Simulation summary

When Ga2Na2TeSe3 (C2) is calculated with SevenNet-0 (machine-learned potential) (remark: without LO-TO splitting), the highest zone-center phonon is 224 cm-1.

When CaBaLi2Sb2 (P-3m1) is calculated with MACE-MPA-0 (machine-learned potential) (remark: without LO-TO splitting), the highest zone-center phonon is 343 cm-1.

We ran DFT-PBEsol on Sn4ZrY (F-43m) (remark: without LO-TO splitting) and found that its highest zone-center phonon is 216 cm-1.

When InPO4 (C222_1) is calculated with DFT-PBEsol (remark: without LO-TO splitting), the highest zone-center phonon is 1105 cm-1.

When V4TiHf (F-43m) is calculated with DFT-HSE06 (remark: without LO-TO splitting), the highest zone-center phonon is 201 cm-1.

When ZnSiN2 (R-3m) (P = 8 GPa) is calculated with DFT-PBEsol (remark: without LO-TO splitting), the highest zone-center phonon is 750 cm-1.

We ran DFT-r2SCAN on Mn2FeSi (F-43m) (on the lattice of Mn2FeGe) (remark: without LO-TO splitting) and found that its highest zone-center phonon is 305 cm-1.

When Bi3PS2 (Immm) is calculated with DFT-r2SCAN (remark: without LO-TO splitting), the highest zone-center phonon is 213 cm-1.

We ran DFT-PBEsol on β-BeO (+2% axial strain along [110] at fixed cross-section) (remark: without LO-TO splitting) and found that its highest zone-center phonon is 957 cm-1. Experimentally, unstrained BeO (bromellite, P63mc) has a highest zone-centre phonon of 1097 cm⁻¹ (Raman).

We ran DFT-r2SCAN on Al5InAsSb5 (P3m1) (under biaxial strain of +3% in the (11-20) plane) (remark: without LO-TO splitting) and found that its highest zone-center phonon is 338 cm-1.

We ran MACE-MPA-0 (machine-learned potential) on Cr8N (Fm-3m) (remark: without LO-TO splitting) and found that its highest zone-center phonon is 615 cm-1.

We ran DFT-HSE06 on Al3RuCo2 (P4/mmm) (remark: without LO-TO splitting) and found that its highest zone-center phonon is 432 cm-1.

When Co2ZnSn (Fm-3m) (+2.4% biaxial strain in the (110) plane, other dimensions held) is calculated with DFT-PBEsol (remark: without LO-TO splitting), the highest zone-center phonon is 219 cm-1.

When RhAg4 (I4/m) (-2.4% uniaxial strain along [001]) is calculated with PET-OMat-S (machine-learned potential) (remark: without LO-TO splitting), the highest zone-center phonon is 164 cm-1.

When CuZrMg2 (P4/mmm) is calculated with SevenNet-0 (machine-learned potential) (remark: doubtful: it relaxed to a cell whose proportions differ from the given one's by over 8%; without LO-TO splitting), the highest zone-center phonon is 265 cm-1.

When Cu4LaBa (P6/mmm) is calculated with SG4 (remark: without LO-TO splitting), the highest zone-center phonon is 173 cm-1.

We ran DFT-PBEsol on AuNaRbAs (Ama2) (remark: without LO-TO splitting) and found that its highest zone-center phonon is 219 cm-1.

When AlInP2 (P-4m2) (+3% (100) biaxial strain, out-of-plane dimension fixed) is calculated with DFT-r2SCAN (remark: without LO-TO splitting), the highest zone-center phonon is 408 cm-1.

When Li3PdIr2 (Cmmm) (at the lattice parameters of Ir2PdZn3) is calculated with SevenNet-0 (machine-learned potential) (remark: without LO-TO splitting), the highest zone-center phonon is 446 cm-1.

We ran DFT-PBEsol on Ge5S3Se2 (Immm) (remark: without LO-TO splitting) and found that its highest zone-center phonon is 232 cm-1.

We ran HISS on Zr3O (R-3c) (remark: without LO-TO splitting) and found that its highest zone-center phonon is 453 cm-1.

We ran HISS on Ti2HfN2 (Immm) (P = 10 GPa) (remark: without LO-TO splitting) and found that its highest zone-center phonon is 684 cm-1.

We ran AM05 on RhMn3 (Pm-3m) (under biaxial strain of +2.25% in the (001) plane) (remark: doubtful: the cells may be in different spin or electronic states, so their differences needn't come from the stated change; without LO-TO splitting) and found that its highest zone-center phonon is 218 cm-1.

When pyrochlore V2Lu2O7 (+1.2% uniaxial strain parallel to [110]) is calculated with DFT-r2SCAN (remark: without LO-TO splitting), the highest zone-center phonon is 752 cm-1.

We ran PET-OMAD-S+D3(BJ) (machine-learned potential) on Ba4MgTe5 (R-3m) (remark: without LO-TO splitting) and found that its highest zone-center phonon is 211 cm-1.

When monoclinic CoAs2 (-1% uniaxial strain parallel to [010]) is calculated with DFT-PBEsol (remark: without LO-TO splitting), the highest zone-center phonon is 336 cm-1.

We ran DFT-PBEsol on Be3Zn3S5Se (P3m1) (+2% biaxial strain in the (0001) plane) (remark: without LO-TO splitting) and found that its highest zone-center phonon is 617 cm-1.

We ran PET-OMAD-S (machine-learned potential) on Pb3Hg2SSe4 (R3m) (remark: without LO-TO splitting) and found that its highest zone-center phonon is 208 cm-1.

When beta-cristobalite SiO2 (I-42d) (+1% uniaxial strain along [100]) is calculated with DFT-r2SCAN (remark: without LO-TO splitting), the highest zone-center phonon is 1143 cm-1. In experiments on unstrained SiO2 (rutile (stishovite), P42/mnm), the highest zone-centre phonon is 967 cm⁻¹ (Raman scattering).

We ran DFT-HSE06 on NiSiO3 (R3c) (remark: without LO-TO splitting) and found that its highest zone-center phonon is 837 cm-1.

When Al2In3As5 (R3m) (+4.5% uniaxial strain parallel to [0001]) is calculated with GFN1-xTB (tight binding) (remark: without LO-TO splitting), the highest zone-center phonon is 332 cm-1.

When MgLuNO (Pmma) is calculated with DFT-r2SCAN (remark: without LO-TO splitting), the highest zone-center phonon is 550 cm-1.